DFT results

Calculations on CaMg₂Ag (Cmcm) with DFT-r2SCAN yield an average volume per atom of 24.7 A^3/atom.
Calculations on ZnZrNI₃ (Pmmn) with r2SCAN+rVV10 yield an average volume per atom of 29.6 A^3/atom.
Measurements on TmZn2 (Imma) find a volume of 19.50 Å³/atom (diffraction). Calculations on TmZn₂ (Imma) with DFT-r2SCAN yield an average volume per atom of 18.8 A^3/atom.
With r2SCAN+rVV10, we obtain for KNa₅H₅F (Pmmn) an average volume per atom of 14.7 A^3/atom.
With DFT-r2SCAN, we obtain for CsClF₂ (P4/mmm) an average volume per atom of 25.5 A^3/atom.
With DFT-PBEsol, we obtain for KCa₂Cu₂ (P6̄m2) an average volume per atom of 33.0 A^3/atom.
With DFT-PBEsol, we obtain for ThZnSi (P6̄m2) an average volume per atom of 20.4 A^3/atom.
As measured, K2Se3 (Cmc21) has a volume of 30.89 Å³/atom (diffraction). Calculations on K2Se3 (Cmc21) with DFT-r2SCAN yield an average volume per atom of 31.0 A^3/atom.
Calculations on TaBC₂ (R3̄m) with DFT-r2SCAN yield an average volume per atom of 11.7 A^3/atom.
Calculations on CdBrF (Pnma) with DFT-r2SCAN yield an average volume per atom of 22.4 A^3/atom.
Calculations on TiGeTe₆ (C2/m) with r2SCAN+rVV10 yield an average volume per atom of 29.8 A^3/atom.
With r2SCAN+rVV10, we obtain for SrAuN (Pnma) an average volume per atom of 18.3 A^3/atom.
Calculations on InRhCl₆ (P312) with rev-vdW-DF2 yield an average volume per atom of 24.8 A^3/atom.
Calculations on ZrCuGa (P6̄m2) with DFT-r2SCAN yield an average volume per atom of 16.5 A^3/atom.
With r2SCAN+U, we obtain for Ni₃UO₆ (R3) an average volume per atom of 11.1 A^3/atom.
With DFT-HSE06, we obtain for elpasolite K₂NaAlH₆ an average volume per atom of 13.2 A^3/atom.
With DFT-r2SCAN, we obtain for Li₆NiZn₂Si₃ (Imm2) an average volume per atom of 13.1 A^3/atom.
Calculations on Re₂BeAl (P4mm) with DFT-r2SCAN yield an average volume per atom of 13.0 A^3/atom.
With DFT-r2SCAN, we obtain for TiNb2 (C2/m) an average volume per atom of 17.7 A^3/atom.
With DFT-r2SCAN, we obtain for Pd5InGe (I4mm) an average volume per atom of 16.2 A^3/atom.
With r2SCAN+rVV10, we obtain for Au4Sn5 (R3m) an average volume per atom of 23.3 A^3/atom.
With DFT-r2SCAN, we obtain for GeOsS (Pmn21) an average volume per atom of 16.0 A^3/atom.
Calculations on RbNbSeS₂ (Cmc2₁) with DFT-r2SCAN yield an average volume per atom of 27.8 A^3/atom.
Experimentally, SbOF (Pnma) has a volume of 16.62 Å³/atom (diffraction). Calculations on SbOF (antimony(III) oxyfluoride) (Pca2₁) with r2SCAN+D4 yield an average volume per atom of 15.8 A^3/atom.